| Compound | Space group | System | Theory | Remark | Highest zone-center phonon [cm-1] | observed |
|---|---|---|---|---|---|---|
| CuInS2 | P3m1, No. 156 | keeping the CuInSe2 lattice | GGA-PBE | without LO-TO splitting | 300 | unstrained CuInS2 (I-42d): highest zone-centre phonon 328 cm⁻¹ (infrared spectroscopy) |
| InCuO | Pma2, No. 28 | - | GGA-PBE | without LO-TO splitting | 590 | - |
| Fe2CoPt | P-6m2, No. 187 | - | EAM (force field) | without LO-TO splitting | 299 | - |
| ZrO2 | P42/nmc, No. 137 | under biaxial strain of +2.4% in the (001) plane | GGA-PBEsol | without LO-TO splitting | 626 | unstrained ZrO2 (tetragonal, P42/nmc): highest zone-centre phonon 648 cm⁻¹ (powder, Raman spectroscopy) |
| AgAl | P213, No. 198 | - | EAM (force field) | without LO-TO splitting | 263 | - |
| HfZr2NbN4 | Cmmm | - | PET-OMAD-S (machine-learned potential) | without LO-TO splitting | 564 | - |
| Cu4PtNi2Al | R-3m | - | EAM (force field) | without LO-TO splitting | 309 | - |
| Sb2Te3 | R-3m, No. 166 | biaxially strained by +1% in the (0001) plane, cell otherwise fixed | PET-MAD-S 1.6+D3(BJ) (machine-learned potential) | without LO-TO splitting | 176 | unstrained Sb2Te3 (rhombohedral, R-3m): highest zone-centre phonon 165 cm⁻¹ (Raman spectroscopy) |
| Co3PdFe2 | P3m1 | - | MACE-MPA-0 (machine-learned potential) | without LO-TO splitting | 232 | - |
| tetragonal SiS2 | - | - | PET-OMat-S (machine-learned potential) | without LO-TO splitting | 528 | SiS2 (bulk chain structure of edge-sharing tetrahedra, Ibam): highest zone-centre phonon 630 cm⁻¹ (Raman) |
| rock-salt TiC | - | under biaxial strain of +1.5% in the (001) plane | GGA-PBEsol | without LO-TO splitting | 551 | - |
| Mo4Te3 | R-3m, No. 166 | - | PBE+D3(BJ) | without LO-TO splitting | 305 | - |
| zinc-blende GaN | F-43m, No. 216 | ε_[001] = +0.8%, uniaxial | revPBE+D3 | without LO-TO splitting | 576 | unstrained GaN (F-43m): highest zone-centre phonon 552 cm⁻¹ |
| L10 NiCu | - | under biaxial strain of +4.5% in the (100) plane | r²SCAN | without LO-TO splitting | 241 | - |
| NbFeSb | F-43m, No. 216 | - | r²SCAN | without LO-TO splitting | 266 | - |
| ordered Hf0.5Zr0.5N | P4/mmm, No. 123 | +2% strain along the [100] axis, no transverse cell relaxation | SevenNet-0 (machine-learned potential) | without LO-TO splitting | 370 | - |
| GePb4C4Sn | Imm2, No. 44 | - | MACE-MPA-0 (machine-learned potential) | without LO-TO splitting | 428 | - |
| CoAg | Pm-3m, No. 221 | - | GGA-PBEsol | without LO-TO splitting | 227 | - |
| C15 ScAl2 | Fd-3m | +4.5% biaxial strain in the (001) plane | GGA-PBEsol | without LO-TO splitting | 425 | - |
| TiMo3N4 | P-6m2 | - | PET-MAD-S 1.6 (machine-learned potential) | without LO-TO splitting | 618 | - |
| hcp Cu | P63/mmc | +1% biaxial strain in the (11-20) plane | MACE-MPA-0 (machine-learned potential) | without LO-TO splitting | 226 | - |
| Li3AuB4C4 | P2/m, No. 10 | - | PET-MAD-S 1.6 (machine-learned potential) | without LO-TO splitting | 1111 | - |
| Fe3Pt2Ni3 | P4mm | - | EAM (force field) | without LO-TO splitting | 280 | - |
| CdCl2 | - | ultrathin sheet, ε_biax = +0.8% in plane | GGA-PBE | without LO-TO splitting | 223 | - |
| ordered GeSe0.5Te0.5 | P4/mmm, No. 123 | external pressure of 1 GPa | AM05 | without LO-TO splitting | 105 | - |
| TaW2 | I4/mmm, No. 139 | - | EAM (force field) | without LO-TO splitting | 183 | - |
| InB3Sb4 | Pmm2, No. 25 | - | PET-OMAD-S (machine-learned potential) | without LO-TO splitting | 603 | - |
| rhombohedral BaTiO3 | - | under biaxial strain of +2.4% in the (0001) plane | PET-OMat-S+D3(BJ) (machine-learned potential) | without LO-TO splitting | 526 | unstrained BaTiO3 (R3m): highest zone-centre phonon 522 cm⁻¹ (single crystal, Raman scattering) |
| CdHgZn2S4 | P3m1, No. 156 | under biaxial strain of +1.2% in the (0001) plane | GGA-PBEsol | without LO-TO splitting | 328 | - |
| ZrN | P63/mmc, No. 194 | +1% strain along the [0001] axis, no transverse cell relaxation | r²SCAN | without LO-TO splitting | 602 | - |
| AgAuCl2 | R-3m, No. 166 | - | PET-MAD-S 1.6 (machine-learned potential) | without LO-TO splitting | 192 | - |
| MgCd2PAs | P3m1, No. 156 | ε_[11-20] = +3.6%, uniaxial | GGA-PBEsol | without LO-TO splitting | 230 | - |